DFT results

revM06 predicts that hexagonal LiBa2AgP2 (P-6m2, #187) (on the lattice of LiBa2AgAs2) has a computed E_g^dir of 2.566 eV.

Measurements on unstrained GeO2 (P42/mnm) find an electronic permittivity of 4.4 (along c). Measurements on unstrained GeO2 (tetragonal, rutile, P42/mnm) find a refractive index of 2.05. DFT-PBEsol gives tetragonal GeO2 (+2% uniaxial strain along [110]) a frequency of the lowest Γ-point optical mode (negative values denote imaginary frequencies) of 153.9 1/cm, a mean electronic dielectric constant ε_∞ of 4.457 and a static refractive index n(0) averaged over directions of 2.111.

DFT (r2SCAN) gives triclinic ZnGa2SeSTe2 (P1, #1) (-3% biaxial strain in the (100) plane, other dimensions held) a frequency of the lowest Γ-point optical mode (negative values denote imaginary frequencies) of 70.50 1/cm, a mean electronic dielectric constant ε_∞ of 7.881 and a static refractive index n(0) averaged over directions of 2.807.

DFT (r2SCAN) gives tetragonal TaTi2Ru3 (P4/mmm, #123) a density of states within about 0.2 eV of the Fermi energy of 0.578 states/eV per atom.

DFT (LDA) predicts that KSrP (F-43m) has a frequency of the lowest Γ-point optical mode (negative values denote imaginary frequencies) of 136.1 1/cm.

DFT (r2SCAN) predicts that tetragonal Y2GeS (I-42d, #122) has a volumetric mass density of 3.707 g/cc, a ⟨d_NN⟩ of 2.732 Å, a cell parameter a of 6.181 Å, a lattice parameter c of 13.25 Å and a ⟨d⟩ from the Y site to its 4 NNs of 2.742 Å.

PET-MAD-S 1.6 (machine-learned potential) predicts that rhombohedral Na4ZnAs2 (R-3m, #166) has an elastic tensor component C44 of 2.31 GPa, a ν (Hill average) of 0.334, a polycrystalline longitudinal elastic wave velocity v_l of 3.567 km s⁻¹, an aggregate shear-wave velocity V_S of 1.783 km s⁻¹ and an elastic-constant Debye temperature T_D of 200.0 K.

DFT (r2SCAN) gives monoclinic CsRbYInO4 (P2/m, #10) a volumetric mass density of 5.924 g/cc, a ⟨d_NN⟩ of 2.442 Å, a cell parameter a of 5.935 Å, a lattice constant b of 3.452 Å, a lattice parameter c of 6.956 Å and a lattice angle β of the conventional cell of 107.1 degrees.

DFT (r2SCAN) predicts that tetragonal Pb3CGe2 (I-4m2, #119) has a density of states within about 0.2 eV of the Fermi energy of 0.266 states/eV per atom.

When unstrained TaSe2 (P63/mmc) is measured, the volume is 21.75 Å³/atom (diffraction). HSE06+D3(BJ) predicts that rhombohedral TaSe2 (R-3m, #166) (+1% biaxial strain in the (0001) plane) has an average volume per atom of 21.0 Å3/atom.

PET-OMAD-S (machine-learned potential) predicts that monoclinic Cu2CdSnS2Se2 (C2, #5) (+0.75% biaxial strain in the (001) plane) has an E(ε) − E(0) of 0.655 meV per atom and a mean in-plane stress σ_∥ (positive = tensile) of 0.603 GPa.

DFT (r2SCAN) predicts that cubic Rh2CuGa (Fm-3m, #225) has a density of states within about 0.2 eV of the Fermi energy of 0.925 states/eV per atom and a mean carrier speed at the Fermi energy of 3.770 10⁵ m/s.